Computed values

[the study of adsorption in HSE06 (starting from r2SCAN's structures)] BeTi4N2 (130) in Cmcm: adsorption energy of Cl by HSE06 = -2.744 eV
[DFT-r2SCAN] Ni31Nb in I4/mmm: largest atomic moment = 0.90 μB, magnetisation = 0.71 T, size of the spin polarisation at Fermi level = 71 %, lead of parallel spins over the best other order = 23 meV per magnetic atom
[DFT-HSE06] Bi4GeS7 in P-3m1: theoretical band gap = 1.26 eV
[r2SCANh] InYBa2Se5 in Cmc21: theoretical band gap = 2.20 eV [expt.: band gap = 2.31 eV (powder, diffuse reflectance)]
[DFT-r2SCAN] Ni2CoTa in Amm2: net magnetic moment = 0.00 μB per atom
[the study of adsorption in BEEF-vdW (on RPBE's structures)] Rh3Sr2P3 (001) in Immm: spread of the adsorption energy of CO over BEEF-vdW's ensemble = 0.22 eV
[DFT-r2SCAN] LaCa2Si4 in Immm: net magnetic moment = 0.00 μB per atom
[the study of a defect (r2SCAN, against HSE06's band edges)] MgB9N in R-3m, germanium-for-nitrogen substitution (Ge_N): defect's formation energy in mid-gap, under the growth that favours it = 4.51 eV, defect's formation energy in mid-gap on its cheapest site, under the growth that favours it = 4.51 eV
[DFT-r2SCAN] Ga7Sr2Li in C222: bulk modulus = 53 GPa
[r2SCAN, of the electrons alone, at long wavelengths] SbB15Se16 in Cm: refractive index = 2.815, birefringence = 0.911
[DFT-HSE06] Zn2CdMgS4 in I-42m: theoretical least direct gap = 3.26 eV, theoretical band gap with spin-orbit coupling = 3.23 eV
[r2SCAN+rVV10] InSbSe in Pm: energy of a vacancy of Se in a face = 1.33 eV
[DFT-PBEsol] Bi6SbO12 in R-3: bulk modulus = 114 GPa
[a learned potential, in random cells that it relaxed and DFT didn't] Pd5CuSe8 in F-43m, pair: Cu Pd: ordering energy by a learned potential, in cells that it relaxed and DFT didn't = 34 meV per atom
[r2SCAN+rVV10] AgIrLu2 in Fm-3m: bulk modulus = 125 GPa
[r2SCAN+rVV10] rubidium cadmium bromide in C2/c: theoretical band gap = 1.85 eV
[DFT-r2SCAN] Hg2Mg5Ba in Immm, hydrogen interstitial (H_i) (remark: in a cell of 16 atoms): binding energy of one added H atom = 0.41 eV, volume that one added H atom takes up = 0.8 Å³
[DFT-r2SCAN] KHo2CuSe4 in Cmcm, (001) surface: surface energy = 0.47 J/m²
[r2SCAN+rVV10] GaZn2CuTe4 in I-42m: net magnetic moment = 0.00 μB per atom
[DFT-r2SCAN] Ta2Fe3Ga in P63/mmc: largest atomic moment = 2.23 μB, magnetisation = 0.00 T, size of the spin polarisation at Fermi level = 0.00 %, lead of parallel spins over the best other order = -21 meV per magnetic atom
[r2SCAN+rVV10] HfY2S5 in Pnma: formation energy = -2.21 eV per atom
[r2SCAN+rVV10] InLa3Te6 in Cmc21: bulk modulus = 39 GPa
[DFT-r2SCAN] AlZn2CuO4 in Fmm2, spin-restricted: formation energy = -1.85 eV per atom
[DFT (LDA)] Fe2Hf3Si3 in Cmcm: bulk modulus = 194 GPa